Q: What does r2SCAN give for orthorhombic Fe7C3 (Pnma)?
A: The orientation-averaged shear modulus G is 89.9 GPa, the orientation-averaged Young's modulus is 240 GPa, the isotropic Poisson's ratio is 0.336, the C11 is 363 GPa, the C12 is 173 GPa and the C13 is 174 GPa.

Q: What does revPBE give for wurtzite gallium nitride (P63mc)?
A: The orientation-averaged shear modulus G is 102 GPa, the orientation-averaged Young's modulus is 253 GPa, the isotropic Poisson's ratio is 0.243, the C11 is 312 GPa, the C12 is 106 GPa and the C13 is 74.6 GPa.
In the lab, it shows a shear modulus of 121 GPa (hexagonal, Voigt average of measured single-crystal stiffnesses), a Young's modulus of 294 GPa, a Poisson's ratio of 0.183 (298 K), a C11 of 390 GPa (single crystal, 300 K), a C12 of 145 GPa (single crystal, 300 K) and a C13 of 106 GPa (wurtzite).